## Mg2In7 intermetallic (P-31m, no. 162)
DFT (r2SCAN) results
formation enthalpy: -0.04 eV/atom

## Li3Ba3Ag2 intermetallic (Cmcm, no. 63)
r2SCAN+rVV10 results
formation enthalpy: -0.10 eV/atom

## Ti3SiO8 (P-43m, no. 215)
DFT (r2SCAN) results
formation enthalpy: -3.08 eV/atom

## SbSiTe3 (R-3, no. 148)
vdW-DF-cx results
formation enthalpy: -0.09 eV/atom

## C14 HfAl2 (P63/mmc)
DFT (r2SCAN) results
formation enthalpy: -0.51 eV/atom

## BaGa3Sn (I4mm)
r2SCAN+rVV10 results
formation enthalpy: -0.49 eV/atom

## magnesium titanium nitride (MgTi2N3) (Immm, no. 71)
DFT (r2SCAN) results
formation enthalpy: -1.70 eV/atom

## NdIr2Si2 (P4/nmm)
DFT (r2SCAN) results
formation enthalpy: -1.12 eV/atom

## MoPt2 (Immm)
DFT (r2SCAN) results
formation enthalpy: -0.39 eV/atom

## Cu3AsS4 (P-43m, no. 215)
hybrid DFT (HSE06) results
formation enthalpy: -0.27 eV/atom
experimental value: Cu3AsS4 (enargite, Pmn21): formation enthalpy -179 kJ/mol (298.15 K)

## In4SbTe3 (Pm-3m, no. 221)
r2SCAN+rVV10 results
formation enthalpy: -0.33 eV/atom

## TlCuHfS3 (Cmcm)
r2SCAN+rVV10 results
formation enthalpy: -1.18 eV/atom

## AgO (P21/c)
hybrid DFT (HSE06) results
formation enthalpy: 0.10 eV/atom
experimental value: formation enthalpy -24.3 kJ/mol for Ag2O2 (single crystal, 298 K)

## MnP-type PdGe (Pnma)
DFT (r2SCAN) results
formation enthalpy: -0.42 eV/atom

## samarium nickel silicide (SmNiSi3) (Cmmm, no. 65)
DFT (r2SCAN) results
formation enthalpy: -0.70 eV/atom

## NaZn2InTe4 (I-42m)
HSEsol results
formation enthalpy: -0.59 eV/atom

## BaGa2SiSe6 (P1, no. 1)
HSEsol results
formation enthalpy: -1.04 eV/atom

## scandium sulfide (Sc3S4) (I4/mmm, no. 139)
DFT (r2SCAN) results
formation enthalpy: -2.17 eV/atom

## chalcopyrite CdSiSb2
r2SCAN+rVV10 results
formation enthalpy: 0.04 eV/atom

## As3Se2 (R-3m, no. 166)
r2SCAN+D4 results
formation enthalpy: -0.02 eV/atom

## InPS4 (I-4)
hybrid DFT (HSE06) results
formation enthalpy: -0.46 eV/atom

## bismuth scandium selenide (BiScSe2) (R-3m, no. 166)
r2SCAN+rVV10 results
formation enthalpy: -1.23 eV/atom

## In2BP3O12 (P63/m, no. 176)
r2SCANh results
formation enthalpy: -2.35 eV/atom

## cobalt tantalum telluride (CoTaTe5) (Cmcm, no. 63)
r2SCAN+rVV10 results
formation enthalpy: -0.26 eV/atom

## hafnium vanadium oxide (HfV2O6) (Pmn21, no. 31)
r2SCAN+U results
formation enthalpy: -2.89 eV/atom

## MgBe2Te3 (Cmc21)
r2SCAN+rVV10 results
formation enthalpy: -0.62 eV/atom

## high-pressure orthorhombic FeP4
DFT (r2SCAN) results
formation enthalpy: -0.33 eV/atom

## CdGa4Sb4Se (R3m, no. 160)
hybrid DFT (HSE06) results
formation enthalpy: -0.34 eV/atom

## TlV3O8 (P21/m)
DFT (r2SCAN) results
formation enthalpy: -2.34 eV/atom

## Pt5TlP (P4/mmm)
DFT (r2SCAN) results
formation enthalpy: -0.29 eV/atom

## yttrium platinum germanide (YPt3Ge) (P4mm, no. 99)
DFT (r2SCAN) results
formation enthalpy: -0.98 eV/atom

## B2 ScZn (Pm-3m)
DFT (r2SCAN) results
formation enthalpy: -0.41 eV/atom
experimental value: formation enthalpy -0.4301 eV/atom (298 K, high-temperature direct synthesis calorimetry)